Simulation summary

| Crystal | Symmetry | Case | Theory | Remark | V/N [Å³ per atom] | lab value |
|---|---|---|---|---|---|---|
| Zn2Cd3SSe4 | Imm2, #44 | +1.5% biaxial strain in the (001) plane | GGA-PBEsol | - | 25.2 | - |
| Sc3H2FBr3I3 | Cm, #8 | - | vdW-DF-cx | - | 21.8 | - |
| AlSCl | P3m1, #156 | - | LDA | - | 22.1 | - |
| Ca2CdBi2 | Cmc21, #36 | - | PET-OMat-S (machine-learned potential) | - | 32.0 | - |
| TiN | P63/mmc, #194 | - | r2SCAN+SOC | - | 9.8 | TiN (Fm-3m): volume 9.49 Å³/atom (diffraction) |
| Ta2W5 | R-3m, #166 | - | PET-MAD-S 1.6 (machine-learned potential) | - | 16.5 | - |
| Hf2GaSb3 | P-4m2 | at 6 GPa | LDA | - | 20.2 | - |
| CuSnBiTe | R3m, #160 | - | HSE | - | 31.7 | - |
| MoCr7 | I4/mmm, #139 | - | r2SCAN-L | - | 11.9 | - |
| PbCaF4 | I41/amd, #141 | - | r²SCAN | - | 15.3 | - |
| AgIn5 | P-62m | - | HSE | doubtful: it relaxed to a cell whose proportions differ from the given one's by over 8% | 25.1 | - |
| ordered Hg0.2Zn0.8Te | I-4m2, #119 | at 4 GPa | GGA-PBEsol | - | 27.2 | - |
| Hf4C2AsTe | P-6m2 | - | SevenNet-l3i5 (machine-learned potential) | - | 16.8 | - |
| HfNbTi2N2 | Pm | - | r2SCAN+SOC | - | 13.3 | - |
| NbBSe | R-3m | +0.75% uniaxial strain along [1-100] | rVV10 | - | 15.5 | - |
| BaMgSiSn2 | I-4m2, #119 | - | r²SCAN | - | 28.7 | - |